Simulation summary

## Pt2AsSe (P-6m2)
r2SCAN+rVV10 results
net magnetic moment μ: 0.0 μB per atom

## NaErMo2O8 (I-4)
r2SCANh results
remark: 4f moments left out
net magnetic moment μ: 0.0 μB per atom

## Y3TlO6 (R-3)
r²SCAN results
net magnetic moment μ: 0.0 μB per atom

## Sn2InS4 (Cmmm)
r2SCAN+rVV10 results
net magnetic moment μ: 0.0 μB per atom

## Ti2SbO2 (I4/mmm)
r²SCAN results
net magnetic moment μ: 0.0 μB per atom

## Nb3KO8 (P21/c)
r²SCAN results
net magnetic moment μ: 0.0 μB per atom

## SbAsSe3 (P21/c)
r2SCAN+rVV10 results
net magnetic moment μ: 0.0 μB per atom

## Ti4LiN5 (C2/m)
r²SCAN results
net magnetic moment μ: 0.0 μB per atom

## Zr3SbN (Cmcm)
r²SCAN results
net magnetic moment μ: 0.0 μB per atom

## CuGdLiTe4 (Pmm2)
r²SCAN results
remark: the magnetic order is undecided
net magnetic moment μ: 0.0 μB per atom

## IrSc2Li (Fm-3m)
r²SCAN results
net magnetic moment μ: 0.0 μB per atom

## MnCu4Se4 (I-42m)
r²SCAN results
net magnetic moment μ: 0.3 μB per atom

## ZnLaCa2 (Cmcm)
r2SCAN+rVV10 results
remark: the magnetic order is undecided
net magnetic moment μ: 0.1 μB per atom

## ReMnBa2O6 (Fm-3m)
r²SCAN results
net magnetic moment μ: 0.4 μB per atom
lab value: saturation moment per atom = 0.391 μB

## β-K2SO4-type ZnRb2Br4
r²SCAN results
net magnetic moment μ: 0.0 μB per atom

## Ga2PdLu (Cmcm)
r²SCAN results
net magnetic moment μ: 0.0 μB per atom

## SmKS2 (R-3m)
HSE06 results
remark: 4f moments left out
net magnetic moment μ: 0.0 μB per atom

## ZnBi4O9 (P2/c)
r²SCAN results
net magnetic moment μ: 0.0 μB per atom

## Ca2AsI (R-3m)
r²SCAN results
net magnetic moment μ: 0.0 μB per atom

## Ag3K3P2 (R-3m)
r2SCAN+rVV10 results
net magnetic moment μ: 0.0 μB per atom

## TaHf2Si2 (P4/mbm)
r²SCAN results
net magnetic moment μ: 0.0 μB per atom

## Sb3S4Cl (C2/m)
HSE06 results
net magnetic moment μ: 0.0 μB per atom

## Pd6Nd3Sb5 (Pmmn)
r²SCAN results
remark: 4f moments left out
net magnetic moment μ: 0.0 μB per atom

## Cu3AsSe2S2 (C2)
B3LYP results
net magnetic moment μ: 0.0 μB per atom